1. Fe5Ni3 (space group C222), +2% biaxial strain in the (001) plane: DFT-PBEsol mean atomic volume 11.2 A^3/atom
2. anatase hafnium(IV) oxide (space group I41/amd), -1% biaxial strain in the (001) plane: DFT-PBE mean atomic volume 14.0 A^3/atom [lab value: unstrained HfO2 (P21/c): volume = 11.53 Å³/atom (diffraction)]
3. TaSiC2 (space group P3m1), +1% biaxial strain in the (10-10) plane: DFT-PBE mean atomic volume 12.6 A^3/atom
4. LiPbSi (space group P63/mmc): DFT-r2SCAN mean atomic volume 21.2 A^3/atom
5. ordered Hf0.25Zr0.25Ti0.5N (space group Cmmm), +3% biaxial strain in the (001) plane: PET-OMAD-S (machine-learned potential) mean atomic volume 11.0 A^3/atom
6. Sb2SeTe2 (space group R3m), -0.5% uniaxial strain along [1-100]: PBE+D3(BJ) mean atomic volume 29.5 A^3/atom [lab value: unstrained Sb2SeTe2 (R-3m): volume = 30.32 Å³/atom (302 K, diffraction)]
7. ordered ZrS0.5Se0.25Te1.25 (space group Pm): rev-vdW-DF2 mean atomic volume 28.1 A^3/atom
8. K2Zn3P2Br2 (space group Ima2): PET-OMAD-S (machine-learned potential) (remark: doubtful) mean atomic volume 26.2 A^3/atom
9. LiFe6P4 (space group P-6m2): DFT (LDA) (remark: doubtful: it relaxed to a cell whose proportions differ from the given one's by over 8%) mean atomic volume 10.7 A^3/atom
10. ScBiO3 (space group Pm-3m): MACE-MPA-0 (machine-learned potential) mean atomic volume 13.6 A^3/atom [lab value: ScBiO3 (C2): volume = 13.73 Å³/atom (diffraction)]
11. PbCdS2 (space group I4/mcm): PET-OMat-S (machine-learned potential) mean atomic volume 23.2 A^3/atom
12. TaWN2 (space group P3m1): DFT-r2SCAN mean atomic volume 12.5 A^3/atom
13. dhcp metallic silver: rev-vdW-DF2 mean atomic volume 17.5 A^3/atom [lab value: volume = 18.04 Å³/atom (diffraction)]
14. hexagonal-diamond germanium (space group P63/mmc): DFT-PBE mean atomic volume 24.0 A^3/atom [lab value: Ge (Fd-3m): volume = 22.64 Å³/atom (298 K, diffraction)]
15. Pb4SnSe4Te (space group R3m), -0.75% biaxial strain in the (0001) plane: GFN1-xTB (tight binding) mean atomic volume 25.8 A^3/atom
16. HfSSe (space group P3m1), -0.75% uniaxial strain along [1-100]: PET-OMAD-S+D3(BJ) (machine-learned potential) mean atomic volume 21.3 A^3/atom